When the NiCu₁₁Ge₃Sb(101) surface (P2₁/m) (without spin polarization) is calculated with r2SCAN, the work function Φ is 4.56 eV. When the Cd₂CoTeO₆(001) surface (P2₁/c) (on: cation, u: Co 4.5) is calculated with r²SCAN+U with 4.5 eV on Co, the adsorption energy of H₂O at a cation site is -1.21 eV. When V_Se× in Ca₃Zn₂As₂Se₂ (R3̄m) (selenium chemical potential at its upper limit) is calculated with r²SCAN+rVV10, the formation enthalpy is 5.17 eV. We ran r2SCAN on the Fe₄Co(107) surface (I4/mmm) and found that its surface energy σ is 2.72 J/m². When LiBaMgAlGeN₄ (I4̄) is calculated with PBEsol, at the ground state's structure, the estimated E_C − E_5d(Ce³⁺) is 0.79 eV. When a neutral Te vacancy in AgMgZnAlTe4 (Pc) is calculated with r²SCAN+rVV10, the total magnetic moment change ΔM upon vacancy formation is 0.00 Bohr magnetons. When K₇BaSbTe₃ (Immm) is calculated with r²SCAN+rVV10, the volume is 45.4 Å³ per atom. When Ni4In2RhRuO12 (R3) is calculated with r²SCANh, the largest local moment is 1.59 Bohr magnetons and the saturation magnetization is 0.17 T. We ran r2SCAN on TiCoP (Pnma) and found that its magnetization M is 0.00 μ_B/atom. In the lab, ScFe2 (P63/mmc) shows a saturation moment per atom of 0.7733 μB (powder, 4 K, magnetometry). When C15 ScFe₂ is calculated with PBEsol, the largest local moment is 1.55 Bohr magnetons, the saturation magnetization is 0.73 T, the abs((N_↑ − N_↓)/(N_↑ + N_↓)) at E_F is 18 % and the E(lowest non-FM order) − E(FM) is 87 meV per magnetic atom. We ran r2SCAN on ScAl3O6 (R3) and found that its calculated density is 4.00 g cm⁻³, its E_compound − E_competing phases is 56 meV/atom and its cohesive energy per atom is 6.57 eV per atom. When SiAs₄Te₇ (P3̄m1) is calculated with r²SCAN+rVV10, the heat of formation is 0.04 eV per atom.